First-principles data

When Sr2AuO2I in R-3m is calculated with DFT (PBEsol), the computed smallest direct gap is 2.421 eV. When Ga4In3N7 in R3m is calculated with HSE06 hybrid DFT, the computed smallest direct gap is 1.294 eV, the shear modulus (Hill average) is 80.19 GPa, the Young's modulus (Hill average) is 207.5 GPa, the elastic constant C11 is 291.9 GPa, the elastic constant C12 is 106.8 GPa and the elastic constant C13 is 90.26 GPa. We ran HSE06 hybrid DFT on Bi2Si3O9 in P63/m (+2.4% uniaxial strain along [1-100], other dimensions held) and found that its computed smallest direct gap is 5.096 eV. When Sn2PtS6 in P-3m1 is calculated with DFT-LDA, the computed smallest direct gap is 1.554 eV. We ran PBE0 on InGa2AlP4 in P-42m and found that its computed smallest direct gap is 2.876 eV. We ran HSE06 hybrid DFT on MgAl10O16 in R3m (uniaxial strain ∥ [1-100]: -0.8%) and found that its computed smallest direct gap is 6.729 eV, its energy relative to the unstrained cell is 0.680 meV/atom and its uniaxial stress, positive in tension is -2.679 GPa. When Xe in P63/mmc (ε_biax = -3.6% in the (0001) plane) is calculated with HISS, the computed smallest direct gap is 7.821 eV. As measured, unstrained Xe (fcc, Fm-3m) has a band gap of 9.3 eV. When MgHgSeTe in Pmm2 is calculated with HSE06@PBE, the computed smallest direct gap is 1.209 eV. When AlBiTe in Pnma is calculated with HSE06 hybrid DFT, the computed smallest direct gap is 1.592 eV and the median energy of the optical transitions is 3.836 eV. When TiTeSe4O12 in P-1 is calculated with sX-LDA, the computed smallest direct gap is 3.038 eV. We ran HSE06+D3 on SbAlCl6 in C2/m (ε_biax = +1% in the (010) plane) and found that its computed smallest direct gap is 4.612 eV, its energy relative to the unstrained cell is 0.065 meV/atom and its mean in-plane stress, positive in tension is 0.061 GPa. We ran CAM-B3LYP on Cu2ZnSiS4 in Pc and found that its computed smallest direct gap is 6.046 eV. In the lab, Cu2ZnSiS4 (wurtz-stannite, Pmn21) shows a smallest direct gap of 3.32 eV (300 K). When InGa2TeSe2 in P3m1 (ε_biax = -2% in the (0001) plane) is calculated with HSE06+D3, the computed smallest direct gap is 1.395 eV, the energy relative to the unstrained cell is 7.417 meV/atom and the mean in-plane stress, positive in tension is -2.054 GPa. When CH3Cl in Cmc21 is calculated with HSE06+D3, the computed smallest direct gap is 7.266 eV. When KScHfTiO6 in F-43m is calculated with DFT (PBEsol), the computed smallest direct gap is 1.155 eV. We ran r2SCAN+D3(BJ) on C10H4Br2N4S4 in P21/c (at 3 GPa) and found that its computed smallest direct gap is 1.356 eV. We ran DFT (PBEsol) on ScGaV2O8 in P-1 and found that its computed smallest direct gap is 2.208 eV. We ran r2SCAN meta-GGA on CaV2O6 in C2/m ((001) in-plane biaxial strain of +2.4%, no out-of-plane cell relaxation) and found that its computed smallest direct gap is 3.141 eV. We ran HSE12s on Hg3Zn3SSe5 in P3m1 (ε_biax = +2.4% in the (0001) plane) and found that its computed smallest direct gap is 0.729 eV. When S in C2/c is calculated with HSE06+D3, the computed smallest direct gap is 3.151 eV and the hole mass (harmonic mean over directions) is 0.632 m_e. We ran HSE06 hybrid DFT on Sr2ZrO2S2 in I4/mmm and found that its computed smallest direct gap is 3.543 eV and its median energy of the optical transitions is 8.017 eV. When RuO4 in C2/c (uniaxial strain ∥ [100]: -0.75%) is calculated with GLLB-SC, the computed smallest direct gap is 3.877 eV. When monoclinic Ba2BiTaO6 (uniaxial strain ∥ [001]: -0.75%) is calculated with GW (G0W0 from HSE06), the computed smallest direct gap is 3.887 eV and the median energy of the optical transitions is 8.355 eV. As measured, Ba2BiTaO6 (R-3) has a band gap of 3.2 eV (film, 40 nm, optical absorption). When Sr3SiO in Imma (+1% biaxial strain in the (100) plane) is calculated with HSE06 hybrid DFT, the computed smallest direct gap is 0.630 eV, the energy relative to the unstrained cell is 1.707 meV/atom and the mean in-plane stress, positive in tension is 1.142 GPa. In experiments on Sr3SiO (Pnma), the optical gap is 0.84 eV (from a Tauc plot for a direct gap, at room temperature, by diffuse reflectance, on a pressed powder). We ran DD-PBE0 on Hf2N2Se in P63/mmc (+1.6% biaxial strain in the (0001) plane) and found that its computed smallest direct gap is 2.398 eV. When LaScO3 in Imma (fixed LaYO3 cell) is calculated with TPSS, the computed smallest direct gap is 3.706 eV. Experiment gives unstrained LaScO3 (Pnma) a band gap of 6.0 eV (onset of optical conductivity). When C22H12N2O2S in P-1 (at 1 GPa) is calculated with HSE06+D3(BJ), the computed smallest direct gap is 1.407 eV. When TiPtPb in F-43m is calculated with SCAN, the computed smallest direct gap is 1.653 eV. When α-PbO2-type GeO2 is calculated with r2SCANh, the computed smallest direct gap is 3.833 eV. Experimentally, GeO2 (rutile, P42/mnm) has a band gap of 4.6 eV. We ran LC-ωPBE on Hf4SnS4Se6 in P3m1 (+3% uniaxial strain along [1-100]) and found that its computed smallest direct gap is 6.227 eV. When Al2InAs3 in Cmc21 (uniaxial strain ∥ [001]: +1.5%) is calculated with HSE06 hybrid DFT, the computed smallest direct gap is 1.849 eV, the energy relative to the unstrained cell is 2.226 meV/atom and the uniaxial stress, positive in tension is 1.933 GPa. When In3Ga3NP4As in P1 (ε_biax = -1.5% in the (010) plane) is calculated with r2SCAN0, the computed smallest direct gap is 1.940 eV.